C8H7BF4O2Si (P-1): calculated and measured properties

Volume. Calculations give 10.95 Å³/atom with r2SCAN+rVV10. Experiment gives 11.61 Å³/atom (100 K, diffraction).